First-principles data

When the (001) face of RhSi (space group P2₁/c, no. 14) (slab thickness = 10.2 Å) is calculated with MS2, the DOS near E_F (about ±0.2 eV) is 0.296 states/eV per atom.
We ran HSE06@PBE on rutile-type SiO₂ and found that its calculated energy gap is 7.16 eV. When it is measured, the optical gap is 8.75 eV (single crystal, 290 K, optical absorption threshold).